## Fe6GaAl (space group #65)
DFT (r2SCAN) results
average volume per atom: 12.1 Å³/atom

## Ba2Co2AlF11 (space group #145)
r2SCAN+U results
average volume per atom: 13.7 Å³/atom

## alpha-Bi4(P2Se6)3
r2SCAN+rVV10 results
average volume per atom: 26.9 Å³/atom
lab value: Bi4(P2Se6)3 (P-1): volume 26.32 Å³/atom (293 K, diffraction)

## Cd(SH)Br (space group P63mc)
r2SCAN+rVV10 results
average volume per atom: 21.6 Å³/atom

## SrRh2B2 (space group #70)
DFT (r2SCAN) results
average volume per atom: 15.1 Å³/atom
lab value: volume 15.02 Å³/atom (diffraction)

## La6Rh2Ag (space group #162)
DFT (r2SCAN) results
average volume per atom: 35.4 Å³/atom

## Th4SbTe3 (space group #123)
r2SCAN+rVV10 results
average volume per atom: 28.4 Å³/atom

## Sr5(PO4)3F (space group P63/m)
DFT (r2SCAN) results
average volume per atom: 14.2 Å³/atom
lab value: volume 14.05 Å³/atom (diffraction)

## lithium iodide (LiI) (space group #194)
r2SCAN+rVV10 results
average volume per atom: 26.4 Å³/atom
lab value: LiI (Fm-3m): volume 27.00 Å³/atom (diffraction)

## zinc manganese oxide (ZnMn2O4) (space group #141)
DFT (r2SCAN) results
average volume per atom: 10.8 Å³/atom
lab value: volume 10.80 Å³/atom (diffraction)

## YMn6Sn6 (space group P6/mmm)
DFT (r2SCAN) results
average volume per atom: 19.7 Å³/atom

## LiAsF6·H2O (space group #74)
r2SCAN+rVV10 results
average volume per atom: 10.5 Å³/atom